Computed values

Crystal & Symmetry & System & Functional & Remark & top zone-centre optical mode [cm-1] & experiment \\
\hline
SrGeO3 & R32 & at 5 GPa & rigid-ion Morse (force field) & without LO-TO splitting & 903 & - \\
wurtzite BN & - & (0001) biaxial strain, ε = -3% & GGA-PBE & without LO-TO splitting & 1150 & unstrained BN (hexagonal, P63/mmc): highest zone-centre phonon = 1370 cm⁻¹ (Lorentz oscillator parameters from literature infrared data) \\
Hf$_2$ZrSe$_6$ & P$\bar{3}$m1 & (0001) biaxial strain, ε = +1.6% & SevenNet-0+D3(BJ) (machine-learned potential) & without LO-TO splitting & 238 & - \\
wurtzite GaN & - & +1.5% biaxial strain parallel to (0001), zero out-of-plane strain & GGA-PBEsol & without LO-TO splitting & 657 & unstrained GaN (P63mc): highest zone-centre phonon = 692 cm⁻¹ (300 K, inelastic x-ray scattering) \\
Ca2ZrPbO6 & P4/mmm & - & GGA-PBEsol & without LO-TO splitting & 785 & - \\
hcp Sc & P6$_3$/mmc & - & r²SCAN & without LO-TO splitting & 236 & highest zone-centre phonon = 230.5 cm⁻¹ (inelastic neutron scattering) \\
GaAlAsSb & R3m & (0001) biaxial strain, ε = -1% & GGA-PBE & without LO-TO splitting & 341 & - \\
ScNbN$_2$O & Cmmm & +2% uniaxial deformation along [010], cell otherwise fixed & GGA-PBE & without LO-TO splitting & 804 & - \\
CsCl-type RuAl & - & at 12 GPa & GGA-PBE & without LO-TO splitting & 342 & - \\
Zn$_4$GeS$_6$ & Cc & - & MACE-MPA-0 (machine-learned potential) & without LO-TO splitting & 435 & - \\
hcp Au & P63/mmc & +1.6% biaxial strain in the (11-20) plane, other dimensions held & PBE+D3 & without LO-TO splitting & 132 & - \\
PbZnSSe & P3m1 & - & GGA-PBEsol & without LO-TO splitting & 301 & - \\
BaAl$_2$ZrO$_6$ & Imm2 & - & rigid-ion Morse (force field) & without LO-TO splitting & 857 & - \\
VCo2Si6 & P-3m1 & - & MACE-MPA-0 (machine-learned potential) & without LO-TO splitting & 370 & - \\
VMoSi4 & C2/m & - & SevenNet-0 (machine-learned potential) & without LO-TO splitting & 353 & - \\
V$_2$PtNiSi$_2$ & R3m & - & PET-OMat-S (machine-learned potential) & without LO-TO splitting & 333 & - \\
ZrWC & P3m1 & - & GGA-PBE & without LO-TO splitting & 608 & - \\
RhAgCd$_2$ & Fm$\bar{3}$m & at the lattice parameters of AuAgCd$_2$ & LDA & without LO-TO splitting & 156 & - \\
D03-ordered Fe$_3$Al & - & at 2.5 GPa & r²SCAN & doubtful; without LO-TO splitting & 365 & - \\
GeSi3O8 & C2/m & -0.8% biaxial strain in the (001) plane & SevenNet-0 (machine-learned potential) & without LO-TO splitting & 922 & - \\
ordered AlSb$_{0.5}$As$_{0.5}$ & Pmn2$_1$ & - & GGA-PBE & without LO-TO splitting & 353 & - \\
In$_3$PAsBi & Imm2 & - & MACE-MPA-0 (machine-learned potential) & without LO-TO splitting & 272 & - \\
HfC & Fm$\bar{3}$m & at the lattice parameters of NbC & GGA-PBE & without LO-TO splitting & 526 & - \\
In$_2$GaAsSb$_2$ & P3m1 & at 6 GPa & r2SCAN+rVV10 & without LO-TO splitting & 243 & - \\
LiRh & P$\bar{6}$m2 & (0001) biaxial strain, ε = -2% & SevenNet-l3i5 (machine-learned potential) & without LO-TO splitting & 363 & - \\
Ba2SnPbO6 & P4/mmm & - & SevenNet-l3i5 (machine-learned potential) & without LO-TO splitting & 593 & - \\
Ga5P4As & I-4m2 & - & GFN1-xTB (tight binding) & without LO-TO splitting & 341 & - \\
AlP & F$\bar{4}$3m & at the lattice parameters of AlAs & r²SCAN & without LO-TO splitting & 385 & unstrained AlP (F-43m): zone-centre TO phonon = 54.6 meV (300 K) \\
Cu$_5$ZnP$_2$BiAs & Amm2 & - & PET-MAD-S 1.6 (machine-learned potential) & without LO-TO splitting & 333 & - \\
WMo$_2$Si$_6$ & C222 & +1% [100] uniaxial strain & PET-MAD-S 1.6 (machine-learned potential) & without LO-TO splitting & 417 & - \\
CoNiTe$_2$ & P$\bar{3}$m1 & at 20 GPa & CHGNet 0.3.0 (machine-learned potential) & without LO-TO splitting & 236 & - \\
WAsO5 & Pnma & - & PET-MAD-S 1.6 (machine-learned potential) & without LO-TO splitting & 944 & - \\